DFT results

With r2SCAN, we obtain for delafossite CuInO2 (space group R-3m) a magnetic moment per atom of 0.00 μB per atom. With r2SCAN, we obtain for AuHf (space group P4/nmm) a magnetic moment per atom of 0.00 μB per atom. With r2SCAN, we obtain for α-germanium monotelluride (space group R3m) a magnetic moment per atom of 0.00 μB per atom. Calculations on Sr2CoTaO6 (space group Fm-3m) with r2SCAN yield a magnetic moment per atom of 0.00 μB per atom. With r2SCAN, we obtain for Nb2Pt3Sn3 (space group R3m) a magnetic moment per atom of 0.00 μB per atom. With r2SCAN, we obtain for CaF8Pb2Ra (space group I-4m2) a magnetic moment per atom of 0.00 μB per atom. With r²SCAN+U, we obtain for K3NaNi2O8 (space group P-3m1) a magnetic moment per atom of 0.00 μB per atom. With HSE06+D3, we obtain for Br2Hg2Se (space group I-4m2) a magnetic moment per atom of 0.00 μB per atom. With r²SCAN+rVV10, we obtain for Pt2TiS6 (space group P-3m1) a magnetic moment per atom of 0.00 μB per atom. With r2SCAN, we obtain for C2GeSc2Ti (space group P63/mmc) a magnetic moment per atom of 0.00 μB per atom. With r2SCAN, we obtain for Ge3Ra5 (space group I4/mcm) a magnetic moment per atom of 0.00 μB per atom. Calculations on gadolinium trifluoride (GdF3) (space group P63/mmc) with r2SCAN (remark: the magnetic order is undecided) yield a magnetic moment per atom of 1.75 μB per atom. Experiment gives GdF3 (Pnma) a saturation moment per atom of 1.75 μB (powder, 2 K, VSM magnetometry). With r²SCAN+rVV10, we obtain for Bi2SbSe3 (space group P-3m1) a magnetic moment per atom of 0.00 μB per atom. Calculations on MgInN (space group P4/nmm) with r²SCAN+rVV10 yield a magnetic moment per atom of 0.00 μB per atom. With r2SCAN, we obtain for Be4O7W (space group F-43m) a magnetic moment per atom of 0.00 μB per atom. With r²SCAN+rVV10, we obtain for CdMnSe2 (space group P-4m2) a magnetic moment per atom of 0.00 μB per atom. Calculations on OsSSe (space group Pmn21) with r2SCAN yield a magnetic moment per atom of 0.00 μB per atom. Calculations on BaTl5 (space group P6/mmm) with PBEsol yield a magnetic moment per atom of 0.00 μB per atom. With r²SCAN+rVV10, we obtain for LiLuPdSn (space group F-43m) a magnetic moment per atom of 0.00 μB per atom. Calculations on Rb4ZnSbCl3 (space group P4/nmm) with HSE06 yield a magnetic moment per atom of 0.00 μB per atom. With r2SCAN, we obtain for Lu5Ir2Si2Te4 (space group Pm) a magnetic moment per atom of 0.00 μB per atom. With r2SCAN, we obtain for Cs2F5In (space group Cmmm) a magnetic moment per atom of 0.00 μB per atom. With r2SCAN, we obtain for Cl5KS (space group P1) a magnetic moment per atom of 0.00 μB per atom. Calculations on CuPS (space group C2221) with r2SCAN yield a magnetic moment per atom of 0.00 μB per atom.